First-principles data

At the WC level, the (11-20) surface of Ga4AlP4As [R3m] (7.8 Å film) shows a calculated Eg of 1.13 eV. According to DFT (r2SCAN), the point defect S_N (next to 3 Mo and 3 Ti) in Mo3TiN4 [#187] (x_S = 25%) has a density of electronic states g(E) within roughly 0.4 eV on either side of the Fermi level of 0.406 states/eV per atom. According to PBE+D3(BJ), the neutral point defect V_Te (site 8 of 9) in a sheet of Bi2Sb4Te9 (supercell size: 30 atoms) has a calculated widest DOS gap near the Fermi level EF of 0.606 eV and a calculated energy of the lowest unoccupied state relative to the highest occupied state of 0.606 eV. At the DFT-PBE level, the neutral point defect V_Mg (site 3 of 3) in ZnCdMg6O8 [#123] (supercell size: 32 atoms) shows a mean radial shift ⟨Δr⟩ of the defect's first neighbours (negative if inward) of 0.151 Å and a maximum atomic displacement in the host lattice of 0.236 Å. At the DFT-PBEsol level, the (100) surface of KCuS2 [Cmcm] (5.4 Å film) shows a mean nearest-neighbour distance of 2.388 Å, a film thickness (nucleus to nucleus) of 2.552 Å and a separation of the closest pair of atoms of 2.178 Å. At the optB88-vdW level, the neutral point defect Te_Se (site 4 of 4) in In2TeSe [#1] (supercell size: 32 atoms) shows a calculated widest DOS gap near the Fermi level EF of 0.434 eV and a calculated energy of the lowest unoccupied state relative to the highest occupied state of 0.434 eV. At the DFT-PBEsol level, the point defect Mn_Fe in FeLiP [#129] (1/8 substitution) shows a length of lattice vector a of 3.650 Å, a unit-cell parameter c of 5.912 Å, an avg. dopant–NN distance (4 neighbors) of 2.241 Å and a relative variation of the volume per atom of 0.219 %. At the DFT (r2SCAN) level, NaLiNb2O6 [R3] shows a bulk modulus K of 87 GPa. According to DFT (r2SCAN), the point defect P_O in HfSrCO [#160] (1/7 substitution) (remark: doubtful: it includes the strain energy of another functional's geometry) has a substitutional energy of 5.41 eV. According to DFT-PBE, Sn2ScKO6 [#25] has a heat of formation of -1.98 eV/atom. According to DFT-PBE, Mg8O7N [#123] (pair in the far arrangement) has a net magnetic moment of the simulation cell (spin only) of 2 μ_B and a maximum site-projected spin moment of 0.801 μ_B. At the DFT-PBE level, the hexagonal CdTe (10-10) surface (8.1 Å slab) shows an IP of 5.33 eV. In experiments on CdTe (F-43m), the ionisation energy is 5.72 eV. According to DFT (LDA), an isolated sheet of WSSe [#160] (number of layers: 3) has a cleavage energy of 0.25 J/m^2. According to DFT (LDA), the (10-10) surface of NiAs-type CrTe [P63/mmc] (3.5 Å film) has a net magnetization of 1.99 μB per atom. According to PET-OMat-S+D3(BJ) (machine-learned potential), the point defect Te_Cl in Na2HCl [#166] (-0.8% equibiaxial strain in (0001) ∥ cubic {111}, replacing 1 in every 7) has a substitutional energy of 4.07 eV. According to DFT-PBEsol, the point defect Sn_Ta in NbTaLi2O6 [#146] (1/4 substitution) has a net magnetic moment of the simulation cell (spin only) of 1 μ_B and a maximum site-projected spin moment of 0.125 μ_B. At the DFT-PBE level, A15 AuNb3 shows a Poisson's ratio (Voigt–Reuss–Hill average) of 0.337, a speed of sound (longitudinal, polycrystalline) of 4.980 km/s, a transverse sound velocity vt of the polycrystalline aggregate of 2.468 km/s and a Debye temperature from elastic constants of 315.4 K. In experiments on AuNb3 (Pm-3n), the Debye temperature is 253 K (by calorimetry). At the LAK level, delta-WN [P-6m2] shows a density of electronic states g(E) within roughly 0.4 eV on either side of the Fermi level of 0.512 states/eV per atom. At the MS2 level, the (100) surface of HfSnO4 [Cmmm] (10.2 Å film) (remark: doubtful: it includes the strain energy of another functional's geometry) shows an E_surf of 1.21 J/m^2. According to HSE06@PBE, the (0001) surface of α-quartz SiO2 [P3221] (5.4 Å film) has a CBM depth below vacuum of 4.19 eV. In experiments on SiO2 (amorphous), the electron affinity is 0.9 eV (298 K). At the PBE+D3 level, the neutral point defect V_Se in Cd4S3Se [#156] (32 atoms per supercell, pure elements as reference) (remark: doubtful: it includes the strain energy of another functional's geometry) shows an E_form of 2.66 eV. At the DFT (r2SCAN) level, the (0001) surface of InAl3 [P63/mmc] (12.8 Å film) (remark: doubtful: it includes the strain energy of another functional's geometry) shows an E_surf of 0.51 J/m^2. At the DFT-PBEsol level, the AlSc5N6 (1 0 0) surface [#12] (19.9 Å slab) shows an E_surf of 1.23 J/m^2. At the BLYP level, the point defect P_O in Bi2O2S [#139] (1/10 substitution) shows a calculated widest DOS gap near the Fermi level EF of 0.564 eV and a calculated energy of the lowest unoccupied state relative to the highest occupied state of 0.000 eV.